YGaB2O6 (space group R-3, No. 148) | DFT (PBEsol) | calculated energy band gap: 5.01 eV
C6H18N8O6S2 (space group P-1, No. 2), ε_biax = -2.4% in the (001) plane | SevenNet-0+D3(BJ) (machine-learned potential) | volume: 8.9 Å³ per atom; vs lab value: unstrained C6H18N8O6S2 (P-1): volume = 9.19 Å³/atom (100 K, diffraction)
Mg2Cd3S3Se2 (space group Imm2, No. 44), +0.5% strain applied along the [001] axis | DFT (PBEsol) | effective mass of electrons: 0.15 mₑ
SrGeP2O8 (space group C2/m), +2.4% biaxial strain in the (001) plane, other dimensions held | DD-r2SCANH | calculated energy band gap: 8.07 eV
intermetallic Y2GaAl (space group P4/mmm, No. 123) | MS1 | ΔH_f: -0.53 eV per atom
Fe4AuGeC2 (space group P-6m2, No. 187) | SevenNet-0 (machine-learned potential) | volume: 11.3 Å³ per atom
intermetallic RhNiCuAl (space group Pmmm, No. 47) | DFT (PBEsol) | volume: 12.1 Å³ per atom
intermetallic FeIr4In3 (space group P4/mmm, No. 123), +2.4% biaxial (001) strain at constant perpendicular cell length | DFT (PBEsol) (remark: doubtful) | E_MCA (positive: easy axis, negative: easy plane): 0.255 meV/atom | volumetric magnetocrystalline anisotropy K_mc (positive for easy axis, negative for easy plane): 2.471 MJ/m³
A15 V3Si (space group Pm-3n, No. 223), +2.25% shear deformation between [110] and [001] | DFT (r2SCAN) | electronic DOS in a window of about ±0.2 eV centered on the Fermi energy: 1.405 states/eV per atom | strain energy per atom: 1.100 meV/atom | shear component of the stress tensor: 1.456 GPa
intermetallic LuAg4 (space group I4/m, No. 87) | BEEF-vdW | ΔH_f: -0.18 eV per atom
intermetallic Co4CdIn3 (space group P4/mmm, No. 123), in the Co4ZnIn3 lattice | DFT (r2SCAN) | electronic DOS in a window of about ±0.2 eV centered on the Fermi energy: 0.500 states/eV per atom | G_Hill: 85.68 GPa | aggregate Young's modulus Y (VRH): 223.8 GPa | C11: 258.6 GPa | C12: 162.5 GPa | C13: 154.0 GPa
Cd3ZnS2Te2 (space group Pm) | DFT (r2SCAN) | effective mass of electrons: 0.12 mₑ
Mg2Co10As3P (space group C2, No. 5) | PBEsol+DMFT | largest screened d-shell local moment in the paramagnetic phase: 0.725 Bohr magnetons | largest instantaneous d-shell magnetic moment: 1.537 Bohr magnetons | quasiparticle mass enhancement factor m*/m_b: 1.820
Ga3Al3P4As2 (space group P3m1, No. 156) | hybrid DFT (HSE06) | calculated smallest direct gap: 2.367 eV | G_Hill: 50.99 GPa | aggregate Young's modulus Y (VRH): 127.1 GPa | C11: 160.4 GPa | C12: 49.88 GPa | C13: 40.25 GPa
Ta2Al (space group I4/mmm) | DFT-LDA | electronic DOS in a window of about ±0.2 eV centered on the Fermi energy: 0.984 states/eV per atom | Fermi velocity averaged over the Fermi surface: 2.970 10⁵ m/s
sodium indium gallium iodide (NaIn2GaI4) (space group P2/m, No. 10) | DFT-LDA | volume: 34.2 Å³ per atom
CaTaNO2 (space group I4/mcm, No. 140) | WC | volume: 12.1 Å³ per atom
HfNb3Si2C6 (space group P3m1) | DFT (r2SCAN) | electronic DOS in a window of about ±0.4 eV centered on the Fermi energy: 0.366 states/eV per atom
NiPt5 (space group P4/mmm) | r2SCAN+SOC (remark: doubtful) | total magnetic moment per atom: 0.34 Bohr magnetons per atom
La2Sc4As2S (space group Cm, No. 8) | hybrid DFT (HSE06) (remark: doubtful: it includes the strain energy of another functional's geometry) | ΔH_f: -1.15 eV per atom
indium gallium selenide (In5GaSe8) (space group I-4, No. 82) | DFT (PBEsol) | volume: 26.1 Å³ per atom
barium iridium fluoride (BaIrF6) (space group R-3m, No. 166), -3% strain applied along the [11-20] axis | DFT (PBEsol) | total magnetic moment per atom: 0.12 Bohr magnetons per atom
potassium yttrium bismuth sulfide (K2YBiS4) (space group P2/m, No. 10) | vdW-DF3-opt2 | calculated smallest direct gap: 2.242 eV
CH3F (space group P2_1/c, No. 14) | rVV10 | effective mass of electrons: 1.07 mₑ